First-principles data

- AgCsCl2 (P4/nmm, no. 129): r2SCAN modulus of elasticity in shear 4 GPa, modulus of elasticity in tension 12 GPa
- HfNiS2 (P63mc, no. 186): r2SCAN enthalpy of formation -1.31 eV atom⁻¹
- GaOHF2 (C2/c, no. 15): HSE06 calculated direct band gap 5.88 eV
- La2CrVO6 (P21/c): r2SCAN+U average volume per atom 12.0 Å^3/atom
- V2TlS4 (Imm2, no. 44): r2SCAN bulk modulus 47 GPa
- LuC (Fm-3m, no. 225): r2SCAN calculated band gap 0.00 eV
- bismuth cuprate (Bi2CuO4) (I4cm, no. 108): r2SCAN average volume per atom 15.5 Å^3/atom [lab value: Bi2CuO4 (P4/ncc): volume = 15.03 Å³/atom (290 K, diffraction)]
- VNbBC (Cmcm, no. 63): r2SCAN largest atom-resolved magnetic moment 0.26 Bohr magnetons, saturation magnetisation μ_0M_s 0.10 T, absolute DOS spin polarization at EF 2 %, energy of the lowest non-ferromagnetic order relative to the ferromagnetic state 3 meV per magnetic atom